Task: estimate the PBE+D3 result for the (110) surface of CdO (space group Fm-3m) (11.8 Å film).
Answer: electron work function 4.94 eV

Q: What does DFT-PBEsol give for the (110) surface of Nb (space group Im-3m) (4.6 Å film)?
A: The electron work function is 4.54 eV.
In experiments on the (110) surface of Nb (Im-3m), the work function is 4.63 eV ((110) face).

Task: estimate the DFT-r2SCAN result for the (111) surface plane of Au (gold) (11.8 Å thick film).
Answer: electron work function 5.15 eV
Experiment gives the (111) surface of Au (Fm-3m) a work function of 5.31 eV ((111) face).

Task: estimate the DFT-PBE result for the (001) B33 ZrNi surface (10.2 Å thick film).
Answer: electron work function 3.88 eV